Simulation summary

Q: What does GGA-PBEsol give for Nb2CO (P-6m2)?
A: The theoretical E$_{gap}$ is 0.00 eV.

Task: estimate the PBE+D3(BJ) result for ordered WSe$_{0.5}$Te$_{1.5}$ (P3m1, trigonal) (-2.4% biaxial strain in the (0001) plane) (remark: doubtful).
Answer: static ε$_{r}$ 17.4

Q: What does revTPSS give for ScLaO$_{3}$ (R-3c, rhombohedral)?
A: The volume per atom is 13.4 Å³/atom.
As measured, ScLaO3 (Pnma) has a volume of 13.31 Å³/atom (diffraction).

Q: What does GGA-PBEsol give for Tl$_{5}$Te$_{3}$ (I4/mcm, tetragonal) (+2% biaxial strain in the (100) plane)?
A: The volume per atom is 31.4 Å³/atom.
As measured, unstrained Tl5Te3 (I4/mcm) has a volume of 31.44 Å³/atom (diffraction).

Task: estimate the GGA-PBEsol result for TiGeO$_{4}$ (Pnc2, orthorhombic).
Answer: electron band mass 1.35 m_e

Q: What does optB88-vdW give for PtSn$_{2}$S$_{4}$Se$_{2}$ (P3m1, trigonal) (at 3 GPa)?
A: The volume per atom is 21.5 Å³/atom.

Task: estimate the SevenNet-l3i5 (machine-learned potential) result for YSc2In2N5 (P-1).
Answer: incompressibility 170 GPa

Task: estimate the r2SCAN meta-GGA result for TaW2Mo3 (Pm) (+1.5% uniaxial strain along [100]).
Answer: theoretical E$_{gap}$ 0.00 eV

Task: estimate the PET-OMat-S (machine-learned potential) result for Sn$_{4}$Pt (Ccce, orthorhombic).
Answer: formation energy per atom -0.29 eV atom⁻¹

Task: estimate the r2SCAN meta-GGA result for NiAgSrF$_{6}$ (P-31c, trigonal).
Answer: total magnetic moment per atom 0.33 μ_B/atom

Q: What does r2SCAN meta-GGA give for PtNi (Pm-3m, cubic) (at 1.5 GPa)?
A: The DOS within ~0.2 eV of E$_{F}$ is 1.477 states/eV per atom and the ⟨v$_{F}$⟩ is 3.569 10⁵ m/s.

Q: What does GGA-PBEsol give for PdAs$_{2}$ (C2/c, monoclinic)?
A: The density ρ is 7.316 g/cm^3, the nearest-neighbor distance averaged over all atoms is 2.431 Å, the unit cell dimension a is 7.005 Å, the unit-cell edge length b is 6.214 Å, the cell length c is 6.216 Å and the lattice angle β of the conventional cell is 120.7 degrees.
Experiment gives PdAs2 (Pa-3) a density of 7.9 g/cm³.

Q: What does PET-OMat-S (machine-learned potential) give for CoFeB$_{2}$ (Imma, orthorhombic) (remark: without LO-TO splitting)?
A: The highest-frequency Γ mode without LO–TO splitting is 736 1/cm.

Q: What does CHGNet 0.3.0 (machine-learned potential) give for CuO (Fm-3m)?
A: The highest zone-center phonon frequency of the computed cell is 430.0 1/cm.

Q: What does r2SCAN+rVV10 give for GePbCSn (P3m1, trigonal)?
A: The DOS within ~0.2 eV of E$_{F}$ is 0.492 states/eV per atom and the ⟨v$_{F}$⟩ is 6.849 10⁵ m/s.

Task: estimate the GGA-PBE result for AuCoSi$_{4}$ (R-3m, rhombohedral) (-0.8% biaxial strain in the (10-10) plane).
Answer: theoretical E$_{gap}$ 0.00 eV